Simulation summary

In the lab, V2O5 (Pmmn) shows a volume of 12.65 Å³/atom (diffraction). Within r²SCAN+rVV10, vanadium(V) oxide (space group C2/m) is found to have a volume of 12.5 A^3/atom.